With r2SCAN, we obtain for AgMg2AlS4 in I-42m a c-axis lattice thermal conductivity at room temperature from the Boltzmann transport equation with r2SCAN of 3.82 W/(m K).

Calculations on MgTiN2 in R-3m with an optimally tuned hybrid yield a calculated bandgap of 1.07 eV.

With Boltzmann equation in r²SCAN, we obtain for monazite-type strontium selenate an off-diagonal fraction κ_OD/κ_L at room temperature (BTE, r2SCAN) of 23.33 %, a κ_ph anisotropy ratio (max/min, 300 K, r2SCAN-BTE) of 1.28, a smallest principal value of the lattice thermal conductivity tensor at room temperature from the Boltzmann transport equation with r²SCAN of 1.37 W/(m K), a r2SCAN BTE mode-averaged phonon linewidth normalized by frequency at room temperature of 3.50 % and a mean phonon thermal conductivity at room temperature calculated with the r2SCAN functional of 1.54 W/(m K).

Calculations on Mg4Ga2N in I4_1/amd with r2SCAN yield a density ρ of 3.69 g/cm³, an E_hull (compound itself excluded from the hull) of -2 meV/atom, an energy of cohesion of 2.91 eV/atom and a D(E_F) of 0.11 per eV per atom.

Calculations on a (011) slab of K3In4Bi4 in Immm with r²SCAN+rVV10 yield a γ_surf of 0.42 J m-2.

Calculations on TbBiSe3 in R3m with r2SCAN yield an enthalpy of formation of -1.28 eV/atom.

With G₀W₀@HSE06 (with r²SCAN's spin-orbit coupling added), we obtain for wurtzite-derived zinc antimony nitride (start: HSE06) a smallest direct quasiparticle gap from G0W0 on top of HSE06, including SOC of 1.84 eV and a difference between the lowest direct and fundamental band gaps (E_dir − E_g) from G₀W₀ on top of HSE06, including SOC of 0.00 eV.

With r2SCAN, we obtain for ZrNbSn in I4/mmm a bandwidth of hyperbolic dispersion of 0.00 eV, a chroma C* of 4, a CIELAB L* of 78.2, a CIELAB a* of 2, a b* value of 4 and a minimum plasma energy over polarizations of 3.38 eV.

Calculations on Sc5P4S in I4/m with r2SCAN yield a density ρ of 3.40 g/cm³, an E_hull (compound itself excluded from the hull) of -1 meV/atom, an energy of cohesion of 5.49 eV/atom and a D(E_F) of 0.19 per eV per atom.

Calculations on neodymium orthoniobate (NdNbO4) in I4_1/a (temperature: 300, grain: 20, mass of: Nd, mass: 244.0) with Boltzmann equation in PET-OMat, on a structure that the potential relaxed and DFT didn't, with Nd's mass set to 244 yield an average lattice thermal conductivity at room temperature from the Boltzmann transport equation (machine-learned potential, mass of one element changed) of 3.60 W/(m K), a largest principal value of the MLIP-BTE lattice thermal conductivity tensor at room temperature after mass substitution on one element of 3.95 W/(m K), a Boltzmann-transport lattice thermal conductivity κ_l along the poorest-conducting direction at room temperature from a machine-learned force field after mass substitution on one element of 2.91 W/(m K), a ratio of maximum to minimum directional lattice thermal conductivity at room temperature from the Boltzmann transport equation with a machine learning potential and a modified atomic mass for one element of 1.35, a mean lattice thermal conductivity κ_l at room temperature from Boltzmann transport using an ML potential, with all elements monoisotopic and one assigned a different mass of 3.62 W/(m K) and an average fractional linewidth Γ/ω at room temperature from the ML-potential phonon BTE with a fictitious mass for one atomic species of 2.68 %.

Calculations on CuMg2InS4 in Pmn2_1 with r2SCAN yield a calculated minimum vertical gap between the valence and conduction bands of 1.50 eV.

With HSE06, we obtain for calcium indium oxide (CaIn2O4) in Pnma a calculated minimum vertical gap between the valence and conduction bands of 3.53 eV and a calculated fundamental gap including spin–orbit effects of 3.53 eV. As measured, CaIn2O4 (Pnma) has a band gap of 3.2 eV (powder, approximate, RuO2-loaded photocatalyst) and a band gap of 3.88 eV (orthorhombic, powder, diffuse reflectance).